crystal & symmetry & case & functional & remark & result & observed \\
\hline
NiAl5 & P2/m & (001) surface, 13.1 Å film & PET-OMat-S (machine-learned potential) & doubtful: the cells may differ in a second way, such as a distortion that only some of them made, so their differences needn't come from the stated change & surface energy 0.69 J/m2 & - \\
cadmium metastannate (CdSnO$_{3}$) & No. 62 & (001) surface, 8.3 Å thick layer & PBE & - & mean distance to the nearest neighbour 2.107 Å; distance between the film's outermost nuclei 7.355 Å; shortest distance between two atoms 1.993 Å & - \\
Zr$_{6}$AlSiC$_{4}$ & No. 187 & neutral vacancy on the zirconium sublattice (site 1 of 3), supercell size: 36 atoms, reference: pure elements & PET-OMat-S (machine-learned potential) & - & formation energy 5.39 eV & - \\
AgSnTeSe & No. 160 & (11$\bar{2}$0) surface, 4.2 Å thick layer & WC & - & computed band gap 0.00 eV & - \\
TaNbW$_{2}$S$_{8}$ & No. 35 & - & r2SCAN & - & volume 19.6 Å³/atom & - \\
Al$_{6}$P$_{2}$Sb$_{3}$As & No. 8 & - & r2SCAN & - & mean distance from As to its 4 nearest neighbours 2.488 Å; mean distance from Sb to its 4 nearest neighbours 2.640 Å & - \\
SnSi2 & I41/amd & (101) surface, 8.0 Å film, hydrogen-capped & PBEsol & - & ionization potential 4.44 eV & - \\
CoNiSi4 & R-3m & Zn substituting for Si (10-fold site), 1 in 16 & r2SCAN & - & substitution energy 0.97 eV & - \\
InScCs$_2$F$_6$ & Fm$\bar{3}$m, No. 225 & - & PBE & - & formation energy -3.06 eV/atom & - \\
TaVF & Cm & (010) surface, 6.1 Å film & LDA & - & work function 3.91 eV & - \\
RuNiAl2 & P4/mmm & (110) surface, 6.3 Å film & PBEsol & - & density of states within about 0.2 eV of the Fermi level 0.489 states/eV per atom & - \\
Mo$_{2}$S$_{3}$Se & No. 31 & - & HSE06 & - & computed widest gap near the Fermi level 1.304 eV; computed gap between filled and empty levels 1.304 eV & Mo2S3Se (alloy, P63/mmc): optical gap 1.79 eV (1 layer, photoluminescence) \\
NbHf2VO8 & C222 & - & PBE+U & - & largest spin moment on one atom 1.839 μB & - \\
1T-hafnium disulfide & No. 164 & two-dimensional (2D) nanosheet, number of layers: 4 & HSE06 & - & electron affinity 4.98 eV & - \\
Sn$_{4}$GeC$_{3}$ & No. 215 & - & PW91 & - & formation energy 0.78 eV/atom & - \\
GeSiO4 & Cmmm & (100) surface, 6.1 Å film & HSE06@PBE & - & electron affinity 4.41 eV & - \\
cementite-type Pd$_{3}$P & - & (010) surface, 7.4 Å thick layer & LDA & - & work function 4.91 eV & - \\
nickel (Ni) & No. 225 & - & r2SCAN & - & magnetic moment 0.77 μB/atom & saturation moment per atom 0.6 μB (bulk) \\
Mg$_{3}$Au & - & thin (0001)-oriented layer, ~13 Å thick, outermost Mg replaced by Hg & PBEsol & - & density of states within about 0.2 eV of the Fermi level 0.432 states/eV per atom & - \\
fcc aluminum & - & neutral lattice vacancy, simulation box of 27 atoms & PBEsol & - & mean outward shift of the defect site's first shell of neighbours -0.034 Å; largest shift of a host atom 0.034 Å & - \\
Hf$_{2}$TeSe$_{3}$ & No. 164 & two-dimensional (2D) nanosheet, number of layers: 2 & r2SCAN+rVV10 & - & computed smallest direct gap 0.148 eV & - \\
Au$_{3}$AgIn & No. 156 & (11$\bar{2}$0) surface, 6.9 Å thick layer & PBEsol & - & work function 4.72 eV & - \\
InGa3N4 & P3m1 & Mn substituting for Ga (site 2 of 3), 16.7% Mn & r2SCAN & - & net spin moment of the cell 4 μB; largest spin moment on one atom 3.797 μB & - \\
BiSb$_{3}$Te$_{6}$ & - & neutral antimony on the tellurium site (site 5 of 6) in a sheet, simulation box of 20 atoms & LDA & doubtful & work function 5.08 eV & - \\
GaAlAsSb & R3m & neutral As vacancy, 28-atom cell, from the pure elements & PBE & - & formation energy 2.95 eV & - \\
Zn$_{4}$TeSe$_{3}$ & No. 215 & - & PBE & - & bulk modulus 52 GPa & - \\
KH$_{2}$OBr$_{2}$Cl & No. 7 & - & MACE-MPA-0 (machine-learned potential) & - & formation energy -1.11 eV/atom & - \\
Be$_{3}$HgS$_{2}$Se$_{2}$ & No. 160 & - & PBE & doubtful: it includes the strain energy of another functional's geometry & formation energy -0.58 eV/atom & - \\
ZnO & - & (110) film, about 10 Å thick, with Cu for the outermost Zn & PBE & - & density of states within about 0.2 eV of the Fermi level 0.331 states/eV per atom; spin polarisation near the Fermi level 1.70 %; largest spin moment on one atom 0.423 μB & - \\
MoW$_{3}$P$_{4}$Br$_{4}$ & - & two-dimensional (2D) nanosheet & PW91 & doubtful: it includes the strain energy of another functional's geometry & formation energy -0.09 eV/atom & - \\
cadmium antimonide (CdSb) & No. 61 & (100) surface, 12.8 Å thick layer & PET-MAD-S 1.6 (machine-learned potential) & - & surface energy 0.40 J/m2 & - \\
CdZn$_{3}$S$_{2}$Se$_{2}$ & No. 156 & - & r2SCAN & - & hole mass (harmonic mean over directions) 0.424 m_e & - \\